Calculated properties

## selenium(IV) chloride (SeCl4) (P212121)
PBE+D3(BJ) results
theoretical density: 2.785 g/cm3
average nearest-neighbor distance: 2.274 angstrom
unit-cell edge length a: 6.318 angstrom
cell length b: 7.039 angstrom
c lattice constant: 11.84 angstrom
first-shell ⟨d⟩ at the Cl site: 2.298 angstrom
expt.: SeCl4 (C2/c): density 2.6 g/cm³ (298 K)

## nickel subsulphide (Ni3S2) (R32), -1.5% isotropic strain within the (0001) plane
MACE-MPA-0 (machine-learned potential) results
volume: 13.2 Å^3/atom
expt.: unstrained Ni3S2 (R32): volume 13.50 Å³/atom (diffraction)

## AgCu2Sb (F-43m)
PET-OMat-S (machine-learned potential) results
volume: 16.9 Å^3/atom

## In3Ga4AlSe8 (P3m1), +2% uniaxial strain along [1-100], other dimensions held
PBE+D3(BJ) results
electron effective mass m*: 0.09 mₑ

## Hf3ZrO8 (Amm2)
SCAN results
remark: doubtful
m_h* (harmonic average over directions): 1.265 mₑ

## WGeSi (I4mm), +2% isotropic strain within the (001) plane
GGA-PBEsol results
theoretical energy band gap: 0.00 eV

## ilmenite-type ZnSnO3 (R-3)
GGA-PBEsol results
total energy with respect to the R32 structure: -5.11 meV per atom

## ScAlN2 (I41/amd), under 9 GPa pressure
PET-MAD-S 1.6 (machine-learned potential) results
enthalpy relative to the P4/mmm phase: -78.57 meV per atom

## Ga2AlAs3 (I-4m2), +3% isotropic strain within the (001) plane
GW (G0W0 from PBE) results
theoretical energy band gap: 0.90 eV

## InAlO3 (P63/mmc)
SevenNet-0 (machine-learned potential) results
volume: 11.3 Å^3/atom

## gamma titanium monoaluminide, under 9 GPa pressure
EAM (force field) results
lowest Γ-point phonon frequency excluding acoustic modes (imaginary reported as negative): 311.8 cm⁻¹

## hafnium(IV) chloride (HfCl4) (P2/c), uniaxially strained by +2% along [100]
PBE+D3(BJ) results
total (electronic + ionic) dielectric constant: 5.6

## Cr2MnFe (P4/mmm)
DFT-LDA results
magnetization M: 0.59 μB/atom

## HfZrTi2O8 (Pmm2)
PBE+D3(BJ) results
E_f: -3.22 eV/atom

## ScGe2SbS5 (P3m1)
PBE0 results
theoretical smallest direct gap: 1.811 eV

## 24R-zinc(II) sulfide (R3m), +3% isotropic strain within the (11-20) plane
Stillinger-Weber (force field) results
volume: 20.4 Å^3/atom
expt.: unstrained ZnS (16-layer polytype, P63mc): volume 19.78 Å³/atom (diffraction)

## GeSi9 (Imm2)
GGA-PBEsol results
E_f: 0.00 eV/atom

## Al3B5P8 (Pmm2)
optB88-vdW results
m_h* (harmonic average over directions): 0.500 mₑ

## TiTa2NbC4 (Cm), -1.5% isotropic strain within the (010) plane
SevenNet-l3i5 (machine-learned potential) results
volume: 10.8 Å^3/atom

## Zn2SiGeN4 (Pc), +2% biaxial strain in the (001) plane, other dimensions held
MACE-MPA-0 (machine-learned potential) results
energy relative to the unstrained structure: 11.48 meV per atom
mean in-plane normal stress in the tension-positive convention: 7.877 GPa

## ScInO3 (P63/mmc)
GGA-PBE results
lowest Γ-point phonon frequency excluding acoustic modes (imaginary reported as negative): 68.04 cm⁻¹

## GaSe, sheet
GGA-PBEsol results
CBM depth below vacuum: 3.79 eV

## LiInS2 (I-42d), on the lattice of LiInSe2
r²SCAN results
electron effective mass m*: 0.33 mₑ

## Sc6Se2Te7 (C2/m)
r2SCAN+D3(BJ) results
theoretical density: 5.063 g/cm3
average nearest-neighbor distance: 2.753 angstrom
unit-cell edge length a: 7.051 angstrom
cell length b: 12.22 angstrom
c lattice constant: 10.30 angstrom
cell angle beta (conventional cell): 102.5 deg